Simulation summary

Formula & Space group & Case & Theory & Remark & Result & measured \\
\hline
TlLi$_2$PO$_4$ & No. 121 & uniaxial [100] strain of -0.5% & LAK & - & atomic volume 12.7 Å³/atom & - \\
InCuMg & No. 216 & - & DFT (LDA) & - & enthalpy of formation -0.09 eV per atom & - \\
In3NPAs & Imm2 & - & LDA (VWN) & - & computed band gap 0.00 eV & - \\
KCo2P2 & I4/mmm & - & hybrid DFT (HSE06) & - & computed band gap 0.00 eV & - \\
Ag2TlPO4 & I-42m & on the lattice of Na2TlPO4 & DFT (r2SCAN) & without LO-TO splitting & top zone-centre optical mode 982 cm^-1 & - \\
WMoO$_4$ & No. 123 & - & HISS & - & atomic volume 9.8 Å³/atom & - \\
WB & P21/m & - & hybrid DFT (HSE06) & - & computed band gap 0.00 eV & WB (Cmcm): band gap 0 eV (a metal, no gap) \\
RhLi$_3$O$_4$ & No. 65 & under biaxial strain of +2% in the (010) plane & DFT (r2SCAN) & - & net magnetic moment μ 0.00 μB per atom & - \\